Computed values

[r2SCAN with independent particles and HSE06's gap, at 589 nm] AlSnO(BO3) (space group #62): birefringence at 589 nm (if below the direct band gap) = 0.215, refractive index at 589 nm (for photon energies below the direct gap) = 2.06
[DFT-PBEsol] HfHg (space group #123): density = 15.69 g/cc, DOS(EF) = 0.91 per eV per atom
[a calculation of effective masses (r2SCAN on HSE06+D3's structure, without spin-orbit coupling)] indium selenoiodide (space group #62): mh* along the lightest direction = 0.35 m₀, highest hole effective mass in any crystal direction = 15.76 m₀, energy separation between the highest and second-highest valence bands at the VBM k-point = 0.03 eV, smallest splitting between the lowest and next conduction bands near the conduction band minimum = 0.58 eV, smallest energy separation to the next band among states near the valence band maximum = 0.00 eV
[HSE06+D3] PdZrCl6 (space group P-1): calculated Eg (direct) = 2.59 eV, density = 3.48 g/cc
[DFT (r2SCAN)] SrMg2Pd2 (space group #139): solar-weighted absorptance of a planar surface = 32 %, −ε′/ε″ (633 nm) = 1.04, optical reflectivity at a wavelength of 633 nm = 70 %, light transmittance τv of a layer of thickness 10 nm under daylight illumination = 40 %, ΔR between polarizations at 633 nm = 3 points, median-to-maximum ratio of the plasma frequencies along the three principal axes = 0.90
[r2SCAN+rVV10] CsRbSe (space group #129): formation energy per atom = -1.27 eV atom⁻¹
[DFT (r2SCAN)] LiYSeCl2 (space group #63): formation energy per atom = -2.14 eV atom⁻¹
[DFT (r2SCAN)] Li2MgF4 (space group Fd-3m): V/N = 10.0 A^3/atom
[r2SCAN+rVV10] BaZn2Cl6 (space group P2) (remark: without LO-TO splitting): highest-frequency Γ mode without LO–TO splitting = 320 cm⁻¹
[r2SCAN+rVV10] HgGaBSe4 (space group #7): density = 6.36 g/cc, formation energy with respect to competing phases = 14 meV per atom, cohesive energy per atom = 3.37 eV atom⁻¹
[DFT-PBEsol] PbBi2S4 (space group #166): V/N = 26.2 A^3/atom [experimental value: PbBi2S4 (Pnma): volume = 24.86 Å³/atom (diffraction)]
[r2SCAN+rVV10] InTeI (space group #31): highest hole effective mass in any crystal direction = 3.61 m₀, energy separation between the highest and second-highest valence bands at the VBM k-point = 0.08 eV, smallest splitting between the lowest and next conduction bands near the conduction band minimum = 0.39 eV, smallest energy separation to the next band among states near the valence band maximum = 0.00 eV, electron effective mass averaged in the layer plane = 0.25 m₀